As measured, Nb5N6 (P63/mcm) has a volume of 11.02 Å³/atom (diffraction). We ran r2SCAN on Nb5N6 (Cmmm, #65) and found that its average volume per atom is 11.3 Å^3/atom.